{"compound": "AlBP2", "space_group": "R3m", "system": "at 1.5 GPa", "method": "PBEsol+D3(BJ)", "volume [Å³ per atom]": 15.3}
{"compound": "cubic Al4YSr", "space_group": "F-43m", "system": "(110) biaxial strain, ε = +0.5%", "method": "PET-OMAD-S (machine-learned potential)", "volume [Å³ per atom]": 21.3}
{"compound": "tetragonal GaLiSe2", "space_group": "I-42d", "method": "SevenNet-0 (machine-learned potential)", "volume [Å³ per atom]": 24.3, "experiment": "GaLiSe2 (Pna21): volume = 22.98 Å³/atom (diffraction)"}
{"compound": "O1-NiO2", "space_group": "P-3m1", "method": "HSE06+D3", "volume [Å³ per atom]": 10.1}
{"compound": "monoclinic In3KF4", "space_group": "Pm", "method": "MS0", "volume [Å³ per atom]": 19.7}
{"compound": "orthorhombic AlCuNi", "space_group": "Cmcm", "method": "r2SCAN meta-GGA", "volume [Å³ per atom]": 11.7}
{"compound": "monoclinic PbGe3Se2Te2", "space_group": "Cm", "method": "PBEsol0", "volume [Å³ per atom]": 26.2}
{"compound": "Al2GeS", "space_group": "I-42d", "method": "SevenNet-l3i5 (machine-learned potential)", "volume [Å³ per atom]": 22.9}
{"compound": "hexagonal Cd4AuZr", "space_group": "P6/mmm", "method": "DFT (PBEsol)", "volume [Å³ per atom]": 19.7}
{"compound": "cubic CuMoNbTi", "space_group": "F-43m", "system": "(001) biaxial strain, ε = -1%", "method": "r²SCAN+SOC", "volume [Å³ per atom]": 15.4}
{"compound": "tetragonal PbSnZn2Sb4", "space_group": "I-4", "system": "at 6 gigapascals", "method": "HSE06 hybrid DFT", "volume [Å³ per atom]": 29.1}
{"compound": "rhombohedral AlErO3", "space_group": "R-3c", "method": "PBEsol+U+D4", "volume [Å³ per atom]": 9.9}
{"compound": "CsZnBiF6", "space_group": "P312", "method": "r²SCAN+D4", "volume [Å³ per atom]": 20.7}
{"compound": "fluorite-type FeSi2", "system": "(111) biaxial strain, ε = -1%", "method": "r²SCAN-L", "volume [Å³ per atom]": 12.7, "experiment": "unstrained FeSi2 (P4/mmm): volume = 12.88 Å³/atom (diffraction)"}
{"compound": "orthorhombic AlSc3N", "space_group": "Cmmm", "method": "DFT (PBEsol)", "volume [Å³ per atom]": 16.9}
{"compound": "cubic NbS", "space_group": "Pm-3m", "method": "SevenNet-0 (machine-learned potential)", "volume [Å³ per atom]": 18.4, "experiment": "NbS (P-6m2): volume = 15.55 Å³/atom (diffraction)"}